Simulation summary

[PET-OMat-S (machine-learned potential)] Cu2O (space group Pn-3m): cell volume per atom = 13.1 A^3/atom [experiment: volume 12.97 Å³/atom (diffraction)]
[DFT (LDA)] orthorhombic SiS2 (space group Ibam), +3.6% uniaxial strain along [100]: cell volume per atom = 22.7 A^3/atom [experiment: unstrained SiS2 (Ibam): volume 24.96 Å³/atom (diffraction)]
[rSCAN] B2PSb (space group P-4m2): cell volume per atom = 14.6 A^3/atom
[DFT-PBEsol] gamma-CuTi-type ZrAg: cell volume per atom = 19.4 A^3/atom [experiment: volume 19.85 Å³/atom (diffraction)]
[DFT-PBEsol] Pt2CuAl (space group P4/mmm): cell volume per atom = 13.6 A^3/atom
[PET-OMAD-S (machine-learned potential)] L21 HfCu2Al: cell volume per atom = 14.5 A^3/atom
[rSCAN] A15 Nb3Ga (space group Pm-3n): cell volume per atom = 17.4 A^3/atom [experiment: volume 17.21 Å³/atom (diffraction)]
[PET-MAD-S 1.6 (machine-learned potential)] Ge2SiC (space group P-4m2), -3% uniaxial strain along [001]: cell volume per atom = 16.2 A^3/atom
[DFT (r2SCAN)] purple plague (AuAl2): cell volume per atom = 18.1 A^3/atom [experiment: volume 18.00 Å³/atom (diffraction)]
[PET-OMAD-S (machine-learned potential)] LaPb3 (space group Pm-3m): cell volume per atom = 29.5 A^3/atom [experiment: volume 30.16 Å³/atom (diffraction)]
[SevenNet-0 (machine-learned potential)] NiSi3P4 (space group I-42m), +1% biaxial strain in the (001) plane: cell volume per atom = 17.8 A^3/atom [experiment: unstrained NiSi3P4 (I-42m): volume 17.22 Å³/atom (diffraction)]
[vdW-DF-cx] CsCl-type ruthenium monosilicide (space group Pm-3m): cell volume per atom = 12.4 A^3/atom
[PET-OMat-S (machine-learned potential)] TaRhRu2 (space group P4/mmm): cell volume per atom = 14.8 A^3/atom
[DFT-PBE] Cu2MoRu (space group P4/mmm): cell volume per atom = 13.5 A^3/atom
[PET-MAD-S 1.6 (machine-learned potential)] tetragonal germanium(IV) sulfide (space group I-42d): cell volume per atom = 24.3 A^3/atom [experiment: volume 22.88 Å³/atom (diffraction)]
[LAK] GaBP2 (space group P-4m2): cell volume per atom = 16.1 A^3/atom
[DFT (LDA)] B2 MgAg: cell volume per atom = 17.0 A^3/atom [experiment: volume 16.85 Å³/atom (diffraction)]
[DFT-PBEsol] In3P2As (space group P3m1): cell volume per atom = 26.3 A^3/atom
[SCAN] rocksalt calcium sulphide (space group Fm-3m): cell volume per atom = 23.1 A^3/atom [experiment: volume 23.03 Å³/atom (diffraction)]
[DFT (r2SCAN)] AuAgIn (space group F-43m): cell volume per atom = 22.2 A^3/atom
[SevenNet-0 (machine-learned potential)] MoZrN2 (space group P4/nmm): cell volume per atom = 11.2 A^3/atom
[rigid-ion Morse (force field)] MgZnO2 (space group R-3m), -1.6% [1-100] uniaxial strain: cell volume per atom = 9.2 A^3/atom
[RPBE] B2 LuAu (space group Pm-3m): cell volume per atom = 22.8 A^3/atom [experiment: volume 21.35 Å³/atom (diffraction)]
[DFT-PBEsol] Ag2CuIn (space group P-6m2): cell volume per atom = 17.0 A^3/atom
[EAM (force field)] hcp sodium: cell volume per atom = 43.2 A^3/atom [experiment: volume 37.81 Å³/atom (5 K, diffraction)]
[optB88-vdW] RuO2 (space group P42/mnm), at 6 GPa: cell volume per atom = 10.5 A^3/atom [experiment: RuO2 (P42/mnm) at ambient pressure: volume 10.46 Å³/atom (diffraction)]
[DFT-PBEsol] D03 Cu3Al, +2.4% (001) biaxial strain: cell volume per atom = 12.0 A^3/atom
[SevenNet-0 (machine-learned potential)] CaZn2Sb2 (space group P-3m1), at 0.5 GPa: cell volume per atom = 26.0 A^3/atom [experiment: CaZn2Sb2 (P-3m1) at ambient pressure: volume 25.50 Å³/atom (diffraction)]
[Stillinger-Weber (force field)] zincblende cadmium telluride (space group F-43m), -1.5% (001) biaxial strain: cell volume per atom = 33.9 A^3/atom [experiment: unstrained CdTe (F-43m): volume 34.01 Å³/atom (diffraction)]
[RPBE] AlB2-type zirconium diboride (space group P6/mmm): cell volume per atom = 10.4 A^3/atom [experiment: volume 10.18 Å³/atom (diffraction)]
[DFT-PBEsol] CsCl-type ruthenium aluminide: cell volume per atom = 13.2 A^3/atom [experiment: volume 13.39 Å³/atom (diffraction)]
[DFT-PBEsol] TaV (space group Pm-3m): cell volume per atom = 15.4 A^3/atom